How well do first-principles methods describe HfRuGe (P-62m)?

Lattice constant a: calculated: r²SCAN 6.712 Å | lab: 6.715 Å
Lattice constant c: calculated: r²SCAN 3.733 Å | lab: 3.726 Å